According to optB88-vdW, rhombohedral perovskite AlLaO₃ (biaxial ε∥ = +0.8%, (0001) plane) has an E_strained − E_unstrained of 1.835 meV atom⁻¹ and a mean in-plane stress σ∥ (positive = tensile) of 3.295 GPa.
According to PBEsol, Ge₃Si₃N₈ (Pm) (-1% [001] uniaxial strain) has a V/N of 11 Å³/atom.
According to r2SCAN+rVV10, W₃NbS₈ (Pmm2) (+2.4% [001] uniaxial strain, lateral dimensions fixed) has a density of states within about 0.4 eV of the Fermi energy of 0.213 states/eV per atom.
At the PBEsol level, ZnO (+1.5% [11-20] uniaxial strain) shows a lowest ω_opt(Γ) (< 0 if imaginary) of 88.31 1/cm.
According to SevenNet-0+D3(BJ) (machine-learned potential), AlGaScN₃ (Cc) has a Hill shear modulus of 68.41 GPa, a Hill-averaged Young's modulus of 181.6 GPa, a Poisson's ratio (Voigt–Reuss–Hill average) of 0.328, a polycrystalline longitudinal sound velocity of 7.903 km/s, a polycrystalline shear wave velocity of 4.003 km/s and a θD from elastic constants of 585.0 K.
According to revTPSS, HfSiO4 (I41md) has an effective mass of electrons of 1.31 mₑ.
According to PBE+D3(BJ), Ga₃InTeSe₃ (P3m1) (biaxial ε∥ = +0.75%, (0001) plane) has an E_strained − E_unstrained of 0.783 meV atom⁻¹ and a mean in-plane stress σ∥ (positive = tensile) of 0.676 GPa.
At the PBEsol level, Ti₂TaHfO₈ (Pmmm) shows a formation energy from the elements of -3.1 eV per atom.
At the WC level, rock-salt NbC (Fm-3m) shows a V/N of 11 Å³/atom. In the lab, it shows a volume of 11.16 Å³/atom (diffraction).
According to PBE, TiMn2B6 (R-3m) has an a-axis length of 5.186 angstrom, a unit-cell parameter c of 9.245 angstrom, a density of 5.151 g/cm³ and a mean distance to the closest neighbouring atom of 1.917 angstrom.
At the PBEsol level, Pt3Fe (Pm-3m) (on the lattice of Ni3Fe) shows a density of states within about 0.2 eV of the Fermi energy of 1.099 states/eV per atom, an average Fermi velocity of 3.735 10⁵ m/s, a spin polarization near the Fermi level of -31.22 % and a highest spin moment of any atom of 2.402 μB. When unstrained Pt3Fe (Cu3Au type, Pm-3m) is measured, the ordered moment is 3.3 μB (for Fe, 0 K, saturation moment).
According to r²SCAN, Nb₂HfPb₃O₉ (Cmmm) (biaxial ε∥ = -0.5%, (001) plane) has a V/N of 13 Å³/atom.
At the PET-OMAD-S+D3(BJ) (machine-learned potential) level, ZnSiN₂ (R3m) shows a Hill shear modulus of 95.66 GPa, a Hill-averaged Young's modulus of 245.9 GPa, a c11 of 343.7 GPa, a c12 of 117.6 GPa, a c13 of 102.6 GPa and a c33 of 387.0 GPa.
According to PBE, Ga₃PAs₂ (Imm2) (-0.75% [001] uniaxial strain) has a lowest ω_opt(Γ) (< 0 if imaginary) of 77.06 1/cm.
At the PBE level, Ta₂Nb₂BaO₁₁ (R-3m) shows a density of 5.205 g/cm³, a mean distance to the closest neighbouring atom of 1.939 angstrom, an a-axis length of 5.789 angstrom, a unit-cell parameter c of 28.40 angstrom and a Ta-site bond length averaged over the 4 nearest neighbours of 1.860 angstrom.
According to PBEsol, Sn₄Ni₃Co (R3) has a V/N of 16 Å³/atom.
According to PBEsol, In₃As₂Sb (Imm2) has a compression modulus of 51 GPa.
According to PBEsol+D3(BJ), tetragonal BaO₂ (+3.6% shear, axes [001] and [100]) has an effective mass of electrons of 0.56 mₑ.
At the PBEsol level, InY₂N₃ (I4/mmm) shows a Hill shear modulus of 110.5 GPa, a Hill-averaged Young's modulus of 272.0 GPa, a c11 of 318.6 GPa, a c12 of 76.05 GPa and a c13 of 102.7 GPa.
According to rev-vdW-DF2, GeS (P6₃mc) has a density of 3.444 g/cm³, a mean distance to the closest neighbouring atom of 2.478 angstrom, an a-axis length of 4.578 angstrom, a unit-cell parameter c of 5.562 angstrom and a min. NN distance for Ge of 2.478 angstrom. As measured, GeS (amorphous) has a density of 3.31 g/cm³.
At the PBEsol level, Ga₃InAs₄ (Cm) shows a density of 5.396 g/cm³, a mean distance to the closest neighbouring atom of 2.471 angstrom, an a-axis length of 15.13 angstrom, a unit-cell edge length b of 4.062 angstrom, a unit-cell parameter c of 7.047 angstrom and a ∠(a, c) of the conventional cell of 117.6 °.
According to r²SCAN, Sn₂Pb₃Se₂Te₃ (I4mm) (-3% [110] uniaxial strain) has a harmonic mean of the directional hole effective masses of 0.160 mₑ.
According to PET-OMAD-S+D3(BJ) (machine-learned potential), GaIn₃Se₃S (P3m1) (under an applied pressure of 4 GPa) (remark: without LO-TO splitting) has a highest Γ-point phonon frequency of 307 1/cm.
At the MS2 level, LuCuSn (P63mc) (remark: doubtful: it includes the strain energy of another functional's geometry) shows a formation energy from the elements of -0.6 eV per atom.